GGA-PBEsol predicts that nickeline (NiAs) has an energy of formation of -0.33 eV/atom. In the lab, it shows a formation enthalpy of -72 kJ/mol, or -0.373 eV/atom (hexagonal, 298 K). r2SCAN+rVV10 gives Ir2OsTe8 [P-1] an energy of formation of -0.24 eV/atom. r2SCAN meta-GGA predicts that Pd3In [Pm-3m] has an energy of formation of -0.47 eV/atom. Measurements on Pd3In (I4/mmm) find a formation enthalpy of -212.6 kJ/mol (powder, 320 K, liquid-tin solution calorimetry). r2SCAN meta-GGA predicts that CaAg [Cmcm] has an energy of formation of -0.31 eV/atom. In experiments on CaAg (Cmcm), the formation enthalpy is -56 kJ/mol, or -0.29 eV per atom (by solution calorimetry). GGA-PBEsol gives YHfSn [I4/mmm] an energy of formation of -0.57 eV/atom. r2SCAN meta-GGA predicts that Hf3NiGe3 [C2/m] has an energy of formation of -0.72 eV/atom. r2SCAN+rVV10 gives In2SnBr6 [P-1] an energy of formation of -0.83 eV/atom. r2SCAN meta-GGA gives Ti24Ge8C16O [P-6m2] (spin-restricted) an energy of formation of -0.96 eV/atom.